r2SCAN gives Lu2NiGa [P4/mmm] a V/N of 19 Å3/atom. AM05 predicts that In4GaYN6 [P3] has a V/N of 15 Å3/atom. PBEsol gives Ba2HfBiO6 [R-3] a V/N of 15 Å3/atom. SevenNet-0 (machine-learned potential) gives HfZrIr6B [F-43m] a V/N of 15 Å3/atom. HSE12s predicts that Cd6Ni [R-3] has a V/N of 19 Å3/atom. PBEsol predicts that Ca3MoO6 [C2/m] has a V/N of 13 Å3/atom. PBEsol predicts that HgZn2S2Se [P3m1] has a V/N of 22 Å3/atom. MACE-MPA-0 (machine-learned potential) predicts that Sc5Pt4Li [P4/mmm] has a V/N of 18 Å3/atom. When Sr2TiO4 (I4/mmm) is measured, the volume is 13.58 Å³/atom (diffraction). rigid-ion Morse (force field) gives Ruddlesden-Popper distrontium titanate [I4/mmm] a V/N of 14 Å3/atom. vdW-DF-cx gives Pb3CdS2Se2 [R3m] (-2.25% biaxial strain in the (11-20) plane) a V/N of 26 Å3/atom. r2SCAN gives In3AlN3P [P3m1] a V/N of 16 Å3/atom. PBEsol gives V2Ir3Zn [P4/mmm] a V/N of 14 Å3/atom. PET-OMat-S (machine-learned potential) predicts that Pb2Hg3SnS6 [P3m1] has a V/N of 24 Å3/atom. PBEsol predicts that TaAlN [P4/nmm] has a V/N of 13 Å3/atom. MACE-MPA-0 (machine-learned potential) predicts that Y2Ag2ZrSnS8 [C2/m] has a V/N of 24 Å3/atom. r2SCAN predicts that Sc2MnC2 [C2/m] has a V/N of 13 Å3/atom. optPBE-vdW gives Pb3S2Te [P-3m1] a V/N of 30 Å3/atom. PBEsol predicts that NiCuAl2 [P4/mmm] (+1% biaxial strain in the (001) plane) has a V/N of 12 Å3/atom. TM gives AlSiSbN4 [R3] a V/N of 17 Å3/atom. MACE-MPA-0 (machine-learned potential) gives IrCo5Ni4 [P3m1] a V/N of 11 Å3/atom. r2SCAN+rVV10 predicts that InNbP2O8 [C2/m] (at 9 GPa) (remark: doubtful: it relaxed to a cell whose proportions differ from the given one's by over 8%) has a V/N of 11 Å3/atom. EAM (force field) gives CoNi4Cu3 [P2/m] (-1% biaxial strain in the (001) plane) a V/N of 11 Å3/atom. r2SCAN+D3(BJ) gives Ga5H9 [I4mm] a V/N of 16 Å3/atom. MS1 gives AuSbO2 [R-3m] (-3% biaxial strain in the (0001) plane) a V/N of 17 Å3/atom.